Calculated properties

- Ir<sub>4</sub>Sb<sub>3</sub>AsS<sub>4</sub> in #146: r²SCAN volume 18.1 Å³/atom
- HfTi<sub>3</sub>S<sub>8</sub> in #166: MACE-MPA-0 (machine-learned potential) volume 20.9 Å³/atom
- TiZn<sub>2</sub>Al<sub>5</sub> in #2: r²SCAN volume 15.8 Å³/atom
- fluorite-type NiSi<sub>2</sub>: r²SCAN volume 13.0 Å³/atom; vs experimental value: volume 13.17 Å³/atom (diffraction)
- Ca<sub>2</sub>MgTe<sub>2</sub>S in #71: SevenNet-0 (machine-learned potential) volume 28.2 Å³/atom
- Ag<sub>4</sub>Cu in #63: r²SCAN volume 16.2 Å³/atom
- RhIr<sub>8</sub> in #139: MACE-MPA-0 (machine-learned potential) volume 14.3 Å³/atom
- NiAg<sub>2</sub>Zn<sub>5</sub> in #139: r²SCAN volume 14.1 Å³/atom